DFT results

| formula | symmetry | system | functional | remark | intrinsic resistivity at 300 K [μΩ-cm] | observed |
|---|---|---|---|---|---|---|
| intermetallic MgZr₃ | Pmmn, no. 59 | - | DFT-PBEsol | - | 91.3 | - |
| intermetallic LaScNiCu | Amm2, no. 38 | - | DFT-PBEsol | - | 51.5 | - |
| vanadium monoselenide (VSe) | P6̄m2, no. 187 | - | DFT-PBEsol | - | 18.5 | - |
| ordered RuGa₀.₅Al₀.₅ | Fm3̄m, no. 225 | - | DFT (r2SCAN) | - | 9.1 | - |
| MgPt2Ga | P4/mmm | - | DFT (r2SCAN) | - | 4.7 | - |
| intermetallic VPt₂ | Cmcm, no. 63 | - | DFT (r2SCAN) | - | 43.9 | - |
| intermetallic HfTaNbMo₃ | Cmm2, no. 35 | - | DFT (r2SCAN) | - | 15.7 | - |
| Ag2Pd3Sn2 | R3m | on the lattice of Mg2Pd3Sn2 | DFT (r2SCAN) | - | 10.9 | - |
| intermetallic PtAg | P3̄m1, no. 164 | - | DFT-PBEsol | - | 6.8 | - |
| orthorhombic osmium diboride | - | - | DFT (r2SCAN) | - | 25.9 | resistivity = 36 μΩ cm (orthorhombic, ceramic, 300 K, four-probe ac resistivity) |
| Ta2NbC3 | P4/nmm | - | DFT-PBEsol | - | 17.5 | - |
| La₂Al₂Te (lanthanum aluminum telluride) | R3̄m, no. 166 | - | DFT (r2SCAN) | - | 62.9 | - |
| hexagonal Laves phase Be₂V | - | - | DFT (r2SCAN) | - | 26.5 | - |
| intermetallic Cu₃Ag | I4/mmm, no. 139 | at the lattice parameters of Cu₃In | DFT-PBEsol | - | 2.6 | - |
| Mo₂CoP (molybdenum cobalt phosphide) | Amm2, no. 38 | - | DFT-PBEsol | - | 52.3 | - |
| WC-type niobium nitride | P6̄m2, no. 187 | -3% equibiaxial strain in (101̄0), other strain components zero | DFT (r2SCAN) | doubtful | 23.1 | unstrained NbN (phase not stated): resistivity = 60 μΩ cm (293 K) |
| VTaCN | P31m, no. 157 | - | DFT-PBEsol | - | 64.6 | - |
| NbW2MoB4 | Amm2 | - | DFT (r2SCAN) | - | 15.3 | - |
| TiGaSi | Cmcm | - | DFT (r2SCAN) | - | 20.4 | - |
| Pt | Fm-3m | +3% uniaxial strain along [001], other dimensions held | DFT-PBEsol | - | 9.3 | unstrained Pt (Fm-3m): resistivity = 10 μΩ cm (bulk) |
| intermetallic PtCu₂In | P4/mmm, no. 123 | - | DFT (r2SCAN) | - | 9.0 | - |
| intermetallic LaRuGa₅ | P4/mmm, no. 123 | - | DFT-PBEsol | - | 21.6 | - |
| intermetallic MoRu₇ | P6̄m2, no. 187 | - | DFT (r2SCAN) | - | 12.5 | - |
| Hf2BSe | R3m | - | DFT (r2SCAN) | - | 35.8 | - |
| LaCoBN | P4/nmm, no. 129 | - | DFT-PBEsol | - | 27.1 | - |
| GaAlNAs | P3m1, no. 156 | under 9 GPa pressure | DFT (r2SCAN) | - | 41.0 | - |
| Ni₂GaGe (nickel gallium germanide) | P6₃/mmc, no. 194 | - | DFT-PBEsol | - | 13.6 | - |
| intermetallic AlHfZn | I4mm, no. 107 | at the lattice parameters of MgHfZn | DFT (r2SCAN) | - | 27.6 | - |
| HfTiCSb | P-6m2 | - | DFT-PBEsol | - | 23.9 | - |
| ZrTiC (zirconium titanium carbide) | P6̄2m, no. 189 | - | DFT-PBEsol | - | 64.8 | - |
| intermetallic TiRhGa | P6₃/mmc, no. 194 | - | DFT (r2SCAN) | - | 25.6 | - |
| intermetallic Ba₃Y | Pmm2, no. 25 | - | DFT-PBEsol | - | 103.2 | - |